Relaxed structures from a DFT study of interstitial Si in MoS2 (P63/mmc)

They can include metastable forms and reference structures, such as a clean host or a free molecule. Learned potentials proposed many of the starting structures, and made any amorphous part.

A periodic cell (Mo18S36Si, charge -1, atomic moments summing to 0.8 μB), relaxed in r2SCAN+rVV10 with forces of up to 0.15 eV/Å left:
55
Lattice="9.5196 0 0 4.7598 8.2442 0 0 0 12.4361" pbc="T T T"
S 1.607 0.902 1.394
S 4.765 0.898 1.425
S 7.917 0.898 1.404
S 3.182 3.66 1.425
S 6.327 3.653 1.419
S 9.524 3.677 1.393
S 4.746 6.389 1.421
S 7.949 6.415 1.4
S 11.101 6.413 1.424
Mo 9.515 1.819 2.92
Mo 7.914 4.592 2.935
Mo 6.353 7.292 2.938
Mo 3.185 1.824 2.963
Mo 6.339 1.819 2.97
Mo 4.754 4.566 2.987
Mo 11.114 4.582 2.96
Mo 9.518 7.318 2.99
Mo 12.686 7.312 2.97
S 1.614 0.858 4.432
S 9.493 3.712 4.43
S 4.764 0.911 4.543
S 7.933 0.905 4.482
S 3.168 3.654 4.542
S 6.355 3.659 4.533
S 4.767 6.406 4.533
S 7.924 6.398 4.526
S 11.112 6.404 4.543
S 9.863 2.039 6.298
S 4.744 4.575 7.933
S 3.138 1.806 7.976
S 6.355 1.806 7.954
S 7.948 4.564 7.968
S 11.067 4.569 7.974
S 9.498 7.317 7.957
S 6.338 7.358 7.97
S 12.674 7.351 7.955
Si 9.466 1.792 8.193
Mo 4.75 0.924 9.511
Mo 3.163 3.66 9.497
Mo 6.336 3.654 9.491
Mo 4.745 6.415 9.492
Mo 7.905 6.4 9.515
Mo 11.108 6.404 9.511
Mo 1.655 0.88 9.618
Mo 7.838 0.864 9.608
Mo 9.519 3.746 9.611
S 4.752 4.578 11.027
S 9.505 7.32 11.044
S 9.501 1.826 11.089
S 3.215 1.861 11.1
S 6.282 1.862 11.092
S 7.865 4.593 11.087
S 11.149 4.6 11.097
S 6.325 7.264 11.091
S 12.685 7.261 11.093

A periodic cell (Mo38S76Si, charge -2), relaxed in r2SCAN+rVV10:
115
Lattice="-11.1062 -8.2442 0 1.5866 -13.7404 0 -3.1732 -5.4962 12.4361" pbc="T T T"
S -7.904 -21.091 1.532
S -9.525 -18.29 1.535
S -0.033 -12.848 1.533
S -6.316 -18.309 1.59
S -1.618 -15.611 1.617
S -7.925 -15.534 1.619
S -9.516 -12.827 1.648
S -3.216 -12.842 1.62
S -11.108 -10.118 1.584
S -7.9 -10.108 1.616
S -4.762 -10.084 1.646
S -1.62 -10.063 1.586
S -6.306 -7.346 1.613
S -3.174 -7.325 1.648
S -0.014 -7.291 1.616
S -1.596 -4.589 1.648
S -4.765 -15.575 1.65
S -6.347 -12.828 1.658
S -4.751 -4.593 1.651
Mo -9.521 -20.158 3.051
Mo -6.329 -20.162 3.11
Mo -7.929 -17.392 3.111
Mo -0.012 -14.676 3.109
Mo -1.605 -11.916 3.112
Mo -9.509 -9.179 3.108
Mo -0.009 -9.147 3.112
Mo -4.757 -17.411 3.189
Mo -9.522 -14.658 3.19
Mo -6.346 -14.657 3.206
Mo -3.176 -14.663 3.191
Mo -11.108 -11.916 3.188
Mo -7.932 -11.914 3.205
Mo -4.764 -11.911 3.206
Mo -6.345 -9.164 3.19
Mo -3.176 -9.162 3.188
Mo -4.757 -6.419 3.203
Mo -1.59 -6.413 3.204
Mo -3.176 -3.675 3.205
S -7.911 -21.088 4.588
S -9.521 -18.297 4.59
S -0.023 -12.846 4.591
S -6.375 -18.342 4.702
S -11.103 -15.601 4.734
S -7.939 -15.603 4.735
S -1.567 -15.562 4.734
S -3.149 -12.821 4.735
S -11.106 -10.05 4.7
S -7.954 -10.063 4.733
S -1.561 -10.097 4.703
S -6.372 -7.325 4.734
S -3.182 -18.327 4.763
S -4.756 -15.583 4.758
S -9.527 -12.83 4.758
S -6.347 -12.827 4.772
S -4.759 -10.074 4.758
S -3.172 -7.341 4.763
S -1.581 -4.58 4.763
S -9.52 -20.15 6.448
S -1.577 -17.375 7.949
S -12.676 -14.665 7.948
S -4.78 -6.408 7.949
S -4.787 -17.405 7.973
S -9.516 -14.68 7.98
S -6.352 -14.662 7.954
S -3.146 -14.629 7.98
S -11.098 -11.871 7.973
S -7.943 -11.884 7.954
S -4.741 -11.893 7.954
S -3.149 -9.171 7.974
S -6.374 -9.135 7.981
S -11.084 -22.816 8.078
S -7.951 -22.813 8.08
S -6.424 -20.164 8.08
S -11.047 -17.455 8.079
S -7.987 -17.449 8.08
S -1.511 -11.919 8.079
Si -9.521 -20.142 8.382
Mo -3.166 -18.311 9.5
Mo -4.751 -15.556 9.511
Mo -12.693 -12.823 9.5
Mo -9.515 -12.828 9.512
Mo -6.345 -12.814 9.497
Mo -4.769 -10.062 9.514
Mo -3.176 -7.315 9.501
Mo -9.515 -23.825 9.588
Mo -12.706 -18.304 9.59
Mo -6.331 -18.304 9.59
Mo -11.119 -15.564 9.553
Mo -7.913 -15.561 9.555
Mo -1.58 -15.577 9.552
Mo -3.185 -12.799 9.555
Mo -7.937 -10.084 9.555
Mo -6.337 -7.306 9.553
Mo -11.196 -21.11 9.779
Mo -7.843 -21.11 9.781
Mo -9.517 -18.211 9.781
S -4.712 -17.371 11.077
S -1.585 -17.425 11.063
S -12.715 -14.633 11.065
S -9.516 -14.638 11.083
S -6.32 -14.622 11.068
S -3.182 -14.649 11.081
S -11.105 -11.952 11.078
S -7.923 -11.933 11.069
S -4.792 -11.887 11.069
S -6.336 -9.157 11.085
S -3.215 -9.123 11.08
S -4.732 -6.39 11.065
S -11.117 -23.01 11.192
S -7.913 -23.01 11.197
S -12.803 -20.096 11.197
S -6.234 -20.097 11.197
S -11.198 -17.325 11.197
S -7.836 -17.321 11.197
S -9.519 -20.144 11.261

A periodic cell (Mo38S76Si, charge +1, atomic moments summing to 0.8 μB), relaxed in r2SCAN+rVV10:
115
Lattice="-11.1062 -8.2442 0 1.5866 -13.7404 0 -3.1732 -5.4962 12.4361" pbc="T T T"
Si -0.003 -0.002 0.002
S -7.943 -21.073 1.565
S -9.517 -18.307 1.576
S -6.337 -18.315 1.572
S -7.93 -15.572 1.569
S -4.756 -15.563 1.569
S -1.594 -15.573 1.576
S -9.522 -12.829 1.57
S -6.351 -12.821 1.569
S -3.179 -12.815 1.57
S 0.014 -12.828 1.563
S -11.105 -10.059 1.565
S -7.924 -10.078 1.576
S -4.763 -10.07 1.571
S -1.593 -10.072 1.571
S -6.341 -7.319 1.571
S -3.174 -7.326 1.567
S -0.001 -7.329 1.57
S -4.754 -4.575 1.571
S -1.585 -4.583 1.571
Mo -9.519 -20.138 3.136
Mo -6.327 -20.136 3.143
Mo -7.927 -17.401 3.128
Mo -4.757 -17.396 3.124
Mo -9.518 -14.657 3.125
Mo -6.346 -14.652 3.124
Mo -0.008 -14.656 3.136
Mo -3.173 -14.646 3.128
Mo -11.107 -11.927 3.144
Mo -7.936 -11.908 3.128
Mo -4.764 -11.904 3.125
Mo -1.606 -11.893 3.144
Mo -9.509 -9.162 3.137
Mo -6.346 -9.152 3.128
Mo -3.174 -9.153 3.125
Mo -0.003 -9.158 3.127
Mo -4.756 -6.408 3.126
Mo -1.589 -6.411 3.125
Mo -3.168 -3.662 3.13
S -7.926 -21.061 4.686
S -9.518 -18.307 4.689
S -6.338 -18.309 4.689
S -3.172 -18.315 4.68
S -11.108 -15.571 4.681
S -7.93 -15.57 4.681
S -4.759 -15.566 4.681
S -1.595 -15.573 4.69
S -9.518 -12.832 4.689
S -6.349 -12.822 4.681
S -3.184 -12.817 4.69
S -0.006 -12.816 4.686
S -11.106 -10.081 4.686
S -7.925 -10.079 4.689
S -4.761 -10.073 4.681
S -1.593 -10.066 4.689
S -6.337 -7.322 4.69
S -3.173 -7.325 4.682
S -1.588 -4.588 4.69
S -11.104 -22.894 7.747
S -6.355 -20.159 7.747
S -11.1 -17.415 7.748
S -4.768 -17.402 7.747
S -9.508 -14.665 7.747
S -3.175 -14.649 7.748
S -11.098 -11.908 7.747
S -6.355 -9.172 7.748
S -3.175 -9.174 7.748
S -9.519 -20.156 7.754
S -7.932 -17.409 7.756
S -1.586 -17.4 7.75
S -12.687 -14.665 7.751
S -6.344 -14.659 7.755
S -7.933 -11.915 7.756
S -4.762 -11.911 7.756
S -1.585 -11.911 7.756
S -9.521 -9.166 7.756
S -4.767 -6.42 7.752
Mo -9.524 -23.819 9.307
Mo -11.104 -21.07 9.312
Mo -7.937 -21.073 9.311
Mo -12.69 -18.323 9.31
Mo -9.518 -18.328 9.311
Mo -6.347 -18.329 9.308
Mo -3.183 -18.318 9.3
Mo -11.086 -15.588 9.293
Mo -7.929 -15.577 9.312
Mo -4.756 -15.573 9.309
Mo -1.586 -15.554 9.292
Mo -12.685 -12.825 9.3
Mo -9.52 -12.835 9.309
Mo -6.347 -12.829 9.313
Mo -3.175 -12.824 9.312
Mo -7.936 -10.086 9.312
Mo -4.766 -10.08 9.309
Mo -6.366 -7.345 9.293
Mo -3.174 -7.344 9.301
S -11.108 -22.898 10.866
S -7.938 -22.906 10.866
S -12.691 -20.152 10.867
S -9.518 -20.156 10.869
S -6.352 -20.162 10.865
S -11.099 -17.41 10.866
S -7.93 -17.411 10.866
S -4.768 -17.403 10.86
S -1.587 -17.422 10.871
S -12.706 -14.654 10.873
S -9.514 -14.666 10.867
S -6.342 -14.66 10.868
S -3.171 -14.652 10.867
S -11.099 -11.908 10.86
S -7.937 -11.918 10.868
S -4.763 -11.909 10.868
S -6.355 -9.166 10.865
S -3.175 -9.174 10.861
S -4.749 -6.408 10.872

A periodic cell (Mo18S36Si, charge +2), relaxed in HSE06 with forces of up to 0.12 eV/Å left:
55
Lattice="9.5196 0 0 4.7598 8.2442 0 0 0 12.4361" pbc="T T T"
Si 14.266 8.234 0.012
S 1.589 0.922 1.585
S 4.761 0.919 1.589
S 7.933 0.921 1.577
S 3.175 3.67 1.589
S 6.344 3.668 1.584
S 9.52 3.683 1.592
S 4.76 6.413 1.574
S 7.943 6.41 1.592
S 11.097 6.41 1.595
Mo 3.186 1.842 3.122
Mo 6.332 1.843 3.122
Mo 9.517 1.845 3.121
Mo 4.76 4.567 3.127
Mo 7.924 4.579 3.126
Mo 11.107 4.578 3.128
Mo 6.352 7.325 3.121
Mo 9.515 7.331 3.129
Mo 12.683 7.326 3.122
S 1.593 0.925 4.649
S 4.762 0.924 4.665
S 7.93 0.924 4.65
S 3.182 3.667 4.668
S 6.336 3.662 4.665
S 9.519 3.669 4.661
S 4.762 6.412 4.652
S 7.931 6.414 4.662
S 11.108 6.416 4.664
S 3.173 1.83 7.766
S 6.348 1.83 7.767
S 9.517 1.833 7.776
S 4.761 4.575 7.768
S 7.942 4.582 7.765
S 11.098 4.578 7.763
S 6.349 7.321 7.777
S 9.517 7.32 7.766
S 12.685 7.319 7.781
Mo 1.596 0.919 9.306
Mo 4.765 0.914 9.302
Mo 7.928 0.92 9.307
Mo 3.173 3.667 9.303
Mo 6.355 3.665 9.303
Mo 9.52 3.676 9.303
Mo 4.763 6.4 9.307
Mo 7.946 6.402 9.308
Mo 11.092 6.402 9.309
S 3.182 1.835 10.835
S 6.338 1.836 10.837
S 9.522 1.828 10.85
S 4.761 4.562 10.838
S 7.935 4.575 10.845
S 11.103 4.573 10.841
S 6.346 7.326 10.846
S 9.517 7.325 10.841
S 12.692 7.324 10.841

A periodic cell (Mo18S36Si, charge +1, net moment 1 μB), relaxed in HSE06:
55
Lattice="9.5196 0 0 4.7598 8.2442 0 0 0 12.4361" pbc="T T T"
Si 14.275 8.241 -0.001
S 1.579 0.917 1.608
S 4.77 0.928 1.612
S 7.948 0.903 1.591
S 3.186 3.672 1.611
S 6.34 3.666 1.61
S 9.517 3.678 1.612
S 4.752 6.438 1.589
S 7.94 6.41 1.611
S 11.097 6.41 1.618
Mo 3.187 1.843 3.146
Mo 9.514 1.841 3.144
Mo 7.923 4.577 3.144
Mo 11.105 4.572 3.145
Mo 6.349 7.325 3.142
Mo 9.511 7.334 3.146
Mo 12.683 7.326 3.149
Mo 6.337 1.847 3.162
Mo 4.764 4.57 3.165
S 1.593 0.924 4.671
S 4.761 0.919 4.689
S 7.933 0.922 4.68
S 3.176 3.667 4.689
S 6.34 3.664 4.692
S 9.517 3.672 4.681
S 4.762 6.416 4.68
S 7.934 6.413 4.681
S 11.096 6.408 4.683
S 3.183 1.836 7.747
S 6.344 1.832 7.749
S 9.517 1.828 7.749
S 4.761 4.572 7.748
S 7.939 4.579 7.737
S 11.103 4.577 7.74
S 6.346 7.322 7.749
S 9.518 7.325 7.74
S 12.686 7.321 7.759
Mo 1.596 0.918 9.28
Mo 4.768 0.91 9.283
Mo 7.93 0.92 9.287
Mo 3.173 3.673 9.285
Mo 6.356 3.667 9.285
Mo 9.515 3.674 9.265
Mo 4.765 6.403 9.285
Mo 7.942 6.398 9.268
Mo 11.092 6.401 9.284
S 3.182 1.834 10.812
S 6.339 1.835 10.818
S 9.527 1.807 10.839
S 4.762 4.566 10.818
S 7.939 4.578 10.819
S 11.093 4.572 10.818
S 6.332 7.341 10.836
S 9.509 7.316 10.818
S 12.701 7.329 10.822

A periodic cell (Mo18S36Si), relaxed in HSE06:
55
Lattice="9.5196 0 0 4.7598 8.2442 0 0 0 12.4361" pbc="T T T"
Si 14.273 8.239 -0.001
S 1.569 0.912 1.612
S 4.776 0.935 1.62
S 7.97 0.888 1.579
S 3.194 3.675 1.62
S 6.333 3.662 1.62
S 9.514 3.676 1.621
S 7.94 6.409 1.62
S 11.092 6.407 1.626
S 4.751 6.467 1.577
Mo 6.347 7.328 3.148
Mo 3.188 1.846 3.157
Mo 9.515 1.837 3.151
Mo 6.343 1.85 3.183
Mo 4.769 4.571 3.186
Mo 7.918 4.574 3.151
Mo 11.103 4.566 3.151
Mo 9.507 7.337 3.152
Mo 12.684 7.326 3.153
S 1.594 0.923 4.682
S 4.762 0.917 4.699
S 7.937 0.918 4.691
S 3.174 3.669 4.697
S 6.338 3.662 4.705
S 9.515 3.672 4.688
S 4.761 6.42 4.689
S 7.934 6.411 4.685
S 11.089 6.404 4.686
S 3.19 1.84 7.744
S 6.344 1.833 7.744
S 9.518 1.824 7.739
S 4.763 4.572 7.742
S 7.941 4.581 7.725
S 11.104 4.576 7.732
S 6.342 7.326 7.738
S 9.518 7.327 7.73
S 12.686 7.321 7.749
Mo 9.51 3.672 9.245
Mo 7.936 6.394 9.247
Mo 1.595 0.918 9.276
Mo 4.772 0.907 9.278
Mo 7.933 0.918 9.281
Mo 3.175 3.679 9.279
Mo 6.359 3.67 9.278
Mo 4.765 6.407 9.278
Mo 11.09 6.399 9.272
S 3.186 1.837 10.804
S 6.34 1.836 10.81
S 9.528 1.782 10.849
S 4.765 4.568 10.809
S 7.945 4.582 10.81
S 11.085 4.57 10.81
S 9.503 7.309 10.81
S 12.713 7.335 10.82
S 6.312 7.355 10.847

A periodic cell (Mo18S36Si, charge -1, net moment 1 μB), relaxed in HSE06:
55
Lattice="9.5196 0 0 4.7598 8.2442 0 0 0 12.4361" pbc="T T T"
S 4.756 6.476 1.548
S 1.575 0.913 1.588
S 4.764 0.939 1.625
S 7.977 0.891 1.554
S 3.189 3.668 1.623
S 6.336 3.661 1.616
S 9.517 3.673 1.608
S 7.94 6.409 1.607
S 11.089 6.406 1.612
Mo 9.523 1.837 3.141
Mo 7.924 4.575 3.137
Mo 11.097 4.572 3.14
Mo 6.353 7.334 3.136
Mo 9.507 7.33 3.14
Mo 12.681 7.325 3.133
Mo 3.177 1.845 3.179
Mo 6.342 1.848 3.184
Mo 4.768 4.563 3.187
S 1.582 0.918 4.686
S 4.762 0.911 4.697
S 7.942 0.914 4.676
S 3.165 3.676 4.699
S 6.348 3.663 4.7
S 9.514 3.671 4.675
S 4.761 6.421 4.672
S 7.934 6.41 4.672
S 11.093 6.409 4.67
S 7.933 4.582 7.732
S 11.113 4.566 7.73
S 9.516 7.333 7.733
S 12.697 7.327 7.744
S 3.186 1.835 7.759
S 6.344 1.834 7.757
S 9.517 1.822 7.757
S 4.764 4.572 7.754
S 6.336 7.329 7.753
Mo 9.512 3.68 9.245
Mo 7.936 6.399 9.248
Mo 11.101 6.398 9.248
Mo 1.597 0.918 9.295
Mo 4.772 0.913 9.29
Mo 7.926 0.91 9.293
Mo 3.18 3.672 9.289
Mo 6.356 3.67 9.292
Mo 4.755 6.407 9.289
S 3.189 1.837 10.817
S 6.338 1.835 10.822
S 4.762 4.57 10.821
S 7.944 4.584 10.814
S 11.091 4.577 10.807
S 9.517 7.305 10.806
S 12.707 7.333 10.848
S 9.523 1.772 10.878
S 6.305 7.352 10.871
Si 14.276 8.243 12.433

A periodic cell (Mo18S36Si, charge -2), relaxed in HSE06 with forces of up to 0.14 eV/Å left:
55
Lattice="9.5196 0 0 4.7598 8.2442 0 0 0 12.4361" pbc="T T T"
S 1.601 0.901 1.402
S 4.756 0.892 1.419
S 7.917 0.898 1.402
S 3.185 3.665 1.43
S 6.335 3.662 1.429
S 9.521 3.671 1.402
S 4.758 6.392 1.429
S 7.942 6.407 1.419
S 11.09 6.406 1.421
Mo 3.18 1.819 2.938
Mo 6.33 1.815 2.937
Mo 9.515 1.818 2.915
Mo 7.929 4.581 2.936
Mo 11.104 4.578 2.939
Mo 6.354 7.307 2.935
Mo 12.678 7.306 2.937
Mo 4.758 4.569 2.966
Mo 9.512 7.315 2.968
S 1.622 0.884 4.42
S 7.898 0.886 4.422
S 9.518 3.696 4.423
S 4.758 0.909 4.497
S 6.354 3.647 4.493
S 3.168 3.652 4.496
S 4.758 6.413 4.492
S 7.925 6.398 4.496
S 11.106 6.401 4.498
S 9.535 1.839 6.301
S 3.128 1.808 8.004
S 6.388 1.806 8.001
S 4.761 4.585 7.963
S 7.97 4.562 8.007
S 11.063 4.559 8.005
S 9.51 7.324 7.995
S 6.345 7.376 8.007
S 12.692 7.38 8.002
Si 9.524 1.838 8.233
Mo 4.763 0.936 9.518
Mo 3.181 3.671 9.5
Mo 6.347 3.665 9.503
Mo 4.759 6.42 9.505
Mo 7.912 6.404 9.529
Mo 11.126 6.409 9.519
Mo 1.669 0.874 9.655
Mo 7.862 0.878 9.65
Mo 9.52 3.765 9.653
S 4.76 4.583 11.015
S 9.518 7.327 11.024
S 9.52 1.837 11.098
S 3.24 1.881 11.084
S 6.284 1.874 11.085
S 7.856 4.607 11.084
S 11.182 4.613 11.082
S 6.332 7.254 11.087
S 12.698 7.258 11.086

A periodic cell (Mo18S36Si, charge +4), relaxed in HSE06 with forces of up to 0.22 eV/Å left:
55
Lattice="9.5196 0 0 4.7598 8.2442 0 0 0 12.4361" pbc="T T T"
Si 3.177 1.839 0.496
S 1.536 0.886 1.541
S 4.819 0.876 1.525
S 3.168 3.745 1.525
S 7.933 0.923 1.596
S 6.37 3.679 1.579
S 9.495 3.682 1.575
S 4.765 6.412 1.594
S 7.935 6.382 1.574
S 11.099 6.411 1.582
Mo 3.171 1.832 3.148
Mo 6.349 1.858 3.108
Mo 9.509 1.859 3.111
Mo 4.784 4.57 3.108
Mo 7.928 4.575 3.12
Mo 11.07 4.57 3.113
Mo 6.366 7.303 3.111
Mo 9.492 7.299 3.112
Mo 12.685 7.323 3.122
S 1.587 0.915 4.648
S 4.763 0.913 4.644
S 3.173 3.67 4.646
S 7.932 0.93 4.652
S 6.345 3.663 4.672
S 9.517 3.664 4.676
S 4.772 6.404 4.653
S 7.933 6.406 4.677
S 11.09 6.403 4.657
S 3.174 1.832 7.831
S 6.35 1.826 7.786
S 9.516 1.825 7.787
S 4.758 4.586 7.784
S 7.935 4.581 7.791
S 11.107 4.589 7.783
S 6.34 7.326 7.788
S 9.527 7.324 7.784
S 12.691 7.325 7.792
Mo 1.552 0.896 9.334
Mo 4.805 0.892 9.332
Mo 7.937 0.921 9.328
Mo 3.175 3.717 9.332
Mo 6.346 3.665 9.319
Mo 9.53 3.665 9.321
Mo 4.767 6.413 9.328
Mo 7.938 6.422 9.322
Mo 11.108 6.414 9.327
S 3.176 1.834 10.779
S 6.364 1.836 10.859
S 9.501 1.836 10.859
S 4.774 4.591 10.86
S 7.933 4.579 10.85
S 11.089 4.594 10.866
S 6.341 7.307 10.861
S 9.525 7.303 10.867
S 12.692 7.325 10.862

A periodic cell (Mo18S36Si, charge +3, net moment 1 μB), relaxed in HSE06:
55
Lattice="9.5196 0 0 4.7598 8.2442 0 0 0 12.4361" pbc="T T T"
Si 3.188 1.845 0.466
S 1.552 0.896 1.586
S 4.804 0.882 1.59
S 7.934 0.923 1.627
S 3.167 3.726 1.591
S 6.368 3.678 1.61
S 9.497 3.681 1.607
S 4.767 6.411 1.627
S 7.935 6.385 1.606
S 11.097 6.409 1.622
Mo 3.172 1.833 3.202
Mo 6.354 1.855 3.15
Mo 9.505 1.859 3.15
Mo 4.785 4.574 3.151
Mo 7.929 4.576 3.152
Mo 11.069 4.572 3.159
Mo 6.365 7.3 3.153
Mo 9.494 7.298 3.16
Mo 12.686 7.323 3.15
S 1.578 0.911 4.687
S 4.77 0.91 4.69
S 7.934 0.922 4.685
S 3.173 3.678 4.691
S 6.348 3.665 4.699
S 9.512 3.663 4.704
S 4.768 6.41 4.686
S 7.929 6.404 4.705
S 11.093 6.405 4.691
S 11.099 4.594 7.75
S 9.529 7.314 7.75
S 3.173 1.831 7.763
S 6.361 1.832 7.752
S 9.504 1.831 7.752
S 4.768 4.591 7.751
S 7.935 4.581 7.766
S 6.337 7.314 7.751
S 12.691 7.326 7.769
Mo 1.551 0.896 9.273
Mo 4.803 0.895 9.274
Mo 7.937 0.922 9.3
Mo 3.176 3.713 9.274
Mo 6.348 3.666 9.292
Mo 9.53 3.665 9.292
Mo 4.766 6.412 9.3
Mo 7.938 6.422 9.291
Mo 11.107 6.413 9.3
S 3.171 1.829 10.685
S 6.352 1.832 10.827
S 9.513 1.831 10.825
S 4.763 4.583 10.828
S 7.935 4.581 10.822
S 11.101 4.585 10.831
S 6.343 7.32 10.825
S 9.522 7.319 10.83
S 12.692 7.326 10.833

A periodic cell (Mo18S36Si, net moment 2 μB), relaxed in HSE06:
55
Lattice="9.5196 0 0 4.7598 8.2442 0 0 0 12.4361" pbc="T T T"
S 1.583 0.919 1.603
S 4.757 0.929 1.62
S 7.96 0.901 1.587
S 3.179 3.663 1.619
S 6.337 3.662 1.615
S 9.519 3.674 1.619
S 7.938 6.411 1.616
S 11.095 6.41 1.621
S 4.756 6.452 1.586
Mo 7.92 4.575 3.146
Mo 3.181 1.843 3.18
Mo 6.338 1.84 3.166
Mo 9.528 1.837 3.154
Mo 4.759 4.57 3.166
Mo 11.104 4.573 3.151
Mo 6.356 7.338 3.151
Mo 9.509 7.331 3.15
Mo 12.683 7.327 3.15
S 1.59 0.921 4.696
S 4.766 0.915 4.697
S 7.938 0.921 4.683
S 3.174 3.676 4.699
S 6.335 3.661 4.69
S 9.516 3.672 4.684
S 4.764 6.418 4.68
S 7.934 6.411 4.684
S 11.096 6.41 4.685
S 3.183 1.833 7.745
S 6.344 1.833 7.746
S 9.515 1.826 7.749
S 4.763 4.572 7.745
S 7.944 4.583 7.739
S 11.105 4.568 7.73
S 6.341 7.323 7.747
S 9.513 7.329 7.732
S 12.689 7.324 7.734
Mo 11.098 6.401 9.249
Mo 1.596 0.917 9.279
Mo 4.769 0.913 9.279
Mo 7.924 0.907 9.279
Mo 3.175 3.671 9.279
Mo 6.359 3.669 9.284
Mo 9.52 3.674 9.263
Mo 4.751 6.407 9.276
Mo 7.941 6.405 9.263
S 3.183 1.834 10.809
S 6.341 1.833 10.813
S 9.523 1.795 10.841
S 4.76 4.57 10.81
S 7.942 4.582 10.815
S 11.1 4.581 10.81
S 6.32 7.343 10.841
S 9.522 7.315 10.809
S 12.698 7.326 10.829
Si 14.275 8.241 12.435

A periodic cell (Mo18S36Si, charge -1, net moment 3 μB), relaxed in HSE06 with forces of up to 0.10 eV/Å left:
55
Lattice="9.5196 0 0 4.7598 8.2442 0 0 0 12.4361" pbc="T T T"
Si 9.518 -0.001 -0.001
S 1.575 0.914 1.597
S 4.767 0.934 1.622
S 7.957 0.907 1.564
S 3.189 3.668 1.621
S 6.351 3.672 1.613
S 9.52 3.678 1.603
S 4.76 6.445 1.561
S 7.942 6.412 1.604
S 11.089 6.406 1.602
Mo 9.521 1.845 3.136
Mo 7.941 4.588 3.134
Mo 11.096 4.576 3.133
Mo 6.356 7.328 3.135
Mo 9.509 7.323 3.134
Mo 12.671 7.317 3.124
Mo 3.174 1.837 3.151
Mo 6.322 1.859 3.178
Mo 4.767 4.55 3.18
S 1.584 0.918 4.673
S 4.749 0.913 4.686
S 7.933 0.915 4.66
S 3.163 3.661 4.686
S 6.368 3.68 4.696
S 9.519 3.672 4.671
S 4.756 6.417 4.661
S 7.934 6.414 4.671
S 11.099 6.412 4.663
S 7.914 4.567 7.737
S 11.115 4.583 7.743
S 9.53 7.33 7.744
S 3.179 1.832 7.765
S 6.344 1.83 7.759
S 9.52 1.827 7.768
S 4.759 4.572 7.759
S 6.344 7.327 7.769
S 12.694 7.325 7.755
Mo 1.606 0.926 9.303
Mo 4.77 0.918 9.294
Mo 7.922 0.913 9.295
Mo 3.18 3.669 9.296
Mo 6.34 3.658 9.295
Mo 9.515 3.693 9.253
Mo 4.755 6.401 9.294
Mo 7.958 6.389 9.255
Mo 11.105 6.407 9.278
S 3.188 1.837 10.826
S 6.336 1.832 10.823
S 4.758 4.566 10.825
S 7.929 4.573 10.816
S 11.091 4.578 10.811
S 9.515 7.311 10.809
S 12.706 7.332 10.838
S 9.519 1.8 10.865
S 6.322 7.338 10.862

A periodic cell (Mo18S36Si, charge +2), relaxed in DD-RSH-CAM with forces of up to 0.12 eV/Å left:
55
Lattice="9.5196 0 0 4.7598 8.2442 0 0 0 12.4361" pbc="T T T"
Si 14.266 8.234 0.012
S 1.589 0.922 1.585
S 4.761 0.919 1.59
S 7.933 0.921 1.577
S 3.176 3.67 1.589
S 6.344 3.669 1.584
S 9.52 3.683 1.592
S 4.76 6.414 1.574
S 7.943 6.41 1.593
S 11.097 6.41 1.595
Mo 3.186 1.842 3.122
Mo 6.332 1.843 3.122
Mo 9.517 1.844 3.121
Mo 4.76 4.567 3.127
Mo 7.924 4.578 3.126
Mo 11.107 4.578 3.128
Mo 6.352 7.325 3.121
Mo 9.515 7.331 3.129
Mo 12.683 7.326 3.122
S 1.593 0.925 4.649
S 7.931 0.924 4.65
S 4.763 0.924 4.665
S 3.182 3.667 4.667
S 6.336 3.662 4.665
S 9.519 3.669 4.661
S 4.762 6.413 4.651
S 7.931 6.414 4.662
S 11.108 6.416 4.663
S 3.173 1.83 7.767
S 6.347 1.83 7.767
S 9.517 1.833 7.776
S 4.761 4.575 7.768
S 7.942 4.582 7.766
S 11.098 4.578 7.764
S 6.349 7.32 7.778
S 9.517 7.32 7.767
S 12.685 7.319 7.781
Mo 1.596 0.919 9.306
Mo 4.765 0.914 9.302
Mo 7.928 0.92 9.307
Mo 3.173 3.668 9.303
Mo 6.355 3.666 9.303
Mo 9.52 3.676 9.303
Mo 4.763 6.4 9.307
Mo 7.946 6.402 9.308
Mo 11.092 6.402 9.309
S 3.182 1.835 10.834
S 6.338 1.835 10.837
S 9.522 1.828 10.849
S 4.761 4.562 10.837
S 7.935 4.575 10.845
S 11.103 4.572 10.84
S 6.346 7.326 10.846
S 9.517 7.325 10.841
S 12.692 7.324 10.841

A periodic cell (Mo18S36Si, charge +1, net moment 1 μB), relaxed in DD-RSH-CAM:
55
Lattice="9.5196 0 0 4.7598 8.2442 0 0 0 12.4361" pbc="T T T"
Si 14.275 8.241 -0.001
S 1.579 0.917 1.608
S 4.77 0.928 1.612
S 7.948 0.903 1.592
S 3.186 3.672 1.612
S 6.34 3.666 1.61
S 9.517 3.679 1.612
S 4.752 6.439 1.59
S 7.941 6.41 1.612
S 11.097 6.41 1.618
Mo 3.187 1.843 3.146
Mo 9.514 1.841 3.144
Mo 7.923 4.577 3.144
Mo 11.105 4.572 3.145
Mo 6.349 7.325 3.142
Mo 9.511 7.333 3.146
Mo 12.683 7.326 3.149
Mo 6.337 1.847 3.162
Mo 4.764 4.569 3.165
S 1.593 0.924 4.671
S 4.761 0.919 4.689
S 7.934 0.923 4.68
S 3.176 3.667 4.689
S 6.34 3.664 4.692
S 9.518 3.672 4.681
S 4.762 6.416 4.68
S 7.934 6.413 4.68
S 11.096 6.409 4.682
S 3.183 1.836 7.748
S 6.344 1.831 7.749
S 9.517 1.828 7.749
S 4.761 4.572 7.749
S 7.939 4.579 7.738
S 11.103 4.577 7.74
S 6.345 7.322 7.749
S 9.518 7.325 7.74
S 12.686 7.32 7.76
Mo 1.596 0.918 9.28
Mo 4.768 0.91 9.283
Mo 7.93 0.92 9.287
Mo 3.173 3.673 9.285
Mo 6.356 3.667 9.285
Mo 9.515 3.674 9.265
Mo 4.766 6.404 9.285
Mo 7.942 6.398 9.268
Mo 11.092 6.401 9.284
S 3.182 1.834 10.811
S 6.338 1.835 10.818
S 9.527 1.807 10.838
S 4.762 4.566 10.817
S 7.939 4.578 10.819
S 11.093 4.572 10.818
S 6.332 7.34 10.836
S 9.509 7.316 10.818
S 12.701 7.328 10.822
